Computed values

Formula, Space group, Functional, Remark, Average volume per atom [A^3/atom], expt.
barium calcium zinc germanide BaCaZn2Ge2, "Imm2, No. 44", GGA-PBEsol, -, 24.1, -
Mn2GeSe4, Cmmm, r²SCAN+rVV10, not the ground state, 21.4, Mn2GeSe4 (Pnma): volume = 23.35 Å³/atom (diffraction)